First-principles data

Q: What does DFT (PBEsol) give for SrSiSb [R3, No. 146] (at 1 gigapascals)?
A: The volume is 28 Å³/atom.

Experimentally, unstrained LaScO3 (Pnma) has a band gap of 6.0 eV (onset of optical conductivity).
Task: estimate the HSE06 hybrid DFT result for orthorhombic LaScO3 [Pnma] (+3% uniaxial strain along [001]).
Answer: theoretical smallest direct gap 5.712 eV

Q: What does DFT (PBEsol) give for BiFeS$_{3}$ [R3m, No. 160] (at 4 gigapascals)?
A: The change in volume is -9.716 %.

Task: estimate the PBE+U result for Cu$_{3}$NiO$_{3}$ [R-3c, No. 167].
Answer: lattice constant a 9.678 Å and lattice constant c 13.06 Å

Task: estimate the AM05 result for Na3SbS4 [I-43m].
Answer: theoretical band gap 2.0 eV

Task: estimate the HSE06 hybrid DFT result for an isolated sheet of molybdenum disulfide (uniaxially strained in-plane by +1.5%, normal to a shortest lattice vector).
Answer: theoretical band gap 2.0 eV

Q: What does DFT (PBEsol) give for GeSiAs$_{2}$O [Cc, No. 9] ((100)-plane biaxial strain: -1.2%)?
A: The hole mass (harmonic mean over directions) is 0.463 m_e, the energy relative to the unstrained cell is 1.034 meV/atom and the mean in-plane stress, positive in tension is -0.627 GPa.

Q: What does DFT (PBEsol) give for MnFePt$_{6}$ [P4/mmm, No. 123] ((100)-plane biaxial strain: +0.8%)?
A: The theoretical band gap is 0.0 eV.

Q: What does rev-vdW-DF2 give for PtNi3Si8 [Cmmm]?
A: The density of states within about 0.4 eV of the Fermi level is 0.297 states/eV per atom.

Task: estimate the revPBE+D3(BJ) result for Al$_{4}$N$_{3}$P [P-6m2, No. 187].
Answer: mean electron mass 0.09 m_e

Task: estimate the DFT (PBEsol) result for FePt$_{2}$Au [P4/mmm, No. 123] (remark: not the ground state).
Answer: longitudinal speed of sound in a polycrystal 4.297 km/s, transverse speed of sound in a polycrystal 2.075 km/s and elastic Debye temperature 282.5 K

Q: What does DFT (PBE) give for Ba$_{2}$TiPbO$_{6}$ [P4/mmm, No. 123] (at 2.5 gigapascals)?
A: The volume is 14 Å³/atom.

Task: estimate the Stillinger-Weber (force field) result for Zn3HgS2Se2 [Cm].
Answer: bulk modulus 78 GPa

Task: estimate the HSE06@PBE result for MgCdGe$_{2}$O$_{4}$ [Pm, No. 6].
Answer: theoretical smallest direct gap 2.512 eV

Measurements on GaS (P63/mmc) find a formation enthalpy of -1.085 eV/atom (298 K).
Q: What does PET-OMAD-S (machine-learned potential) give for GaS [F-43m] (remark: doubtful: it includes the strain energy of another functional's geometry)?
A: The energy of formation is -0.2 eV/atom.

Q: What does DFT (PBE) give for CrGa$_{3}$Al$_{2}$ [R-3c, No. 167]?
A: The net moment is 0.0 μB/atom.

Q: What does revPBE give for Be$_{3}$In [P-6m2, No. 187] (cell parameters taken from Be$_{3}$Al)?
A: The theoretical band gap is 0.0 eV.

Q: What does DFT (PBE) give for K$_{2}$PdC$_{2}$ [P-3m1, No. 164] ((10-10)-plane biaxial strain: -0.75%) (remark: doubtful)?
A: The hole mass (harmonic mean over directions) is 0.728 m_e.

Task: estimate the SevenNet-l3i5 (machine-learned potential) result for FeCoNi$_{2}$ [R-3m, No. 166] ((0001)-plane biaxial strain: -1.5%).
Answer: energy relative to the unstrained cell 5.176 meV/atom and mean in-plane stress, positive in tension -5.418 GPa

Task: estimate the SevenNet-0 (machine-learned potential) result for Cu$_{2}$GaAlO$_{4}$ [Pc, No. 7].
Answer: bulk modulus 99 GPa

Experimentally, MgZnO2 (alloy, P63mc) has a band gap of 4.5 eV (film).
Q: What does revPBE+D3(BJ) give for MgZnO2 [Pmm2] (P-4m2 order)?
A: The theoretical band gap is 2.1 eV.

Q: What does DFT-LDA give for CuSb2Au [Cmmm]?
A: The density is 10.29 g/cm³, the mean distance to the nearest neighbour is 2.741 Å, the lattice constant a is 3.066 Å, the lattice constant b is 5.644 Å, the lattice constant c is 9.402 Å and the mean distance from the Cu site to its 10 nearest neighbours is 2.968 Å.

Task: estimate the PET-OMat-S (machine-learned potential) result for Hf$_{6}$O [P-31c, No. 163] ((0001)-plane biaxial strain: -1%).
Answer: energy relative to the unstrained cell 3.006 meV/atom and mean in-plane stress, positive in tension -2.495 GPa

Task: estimate the DFT (PBEsol) result for HfMoCSi [R3m, No. 160].
Answer: volume 14 Å³/atom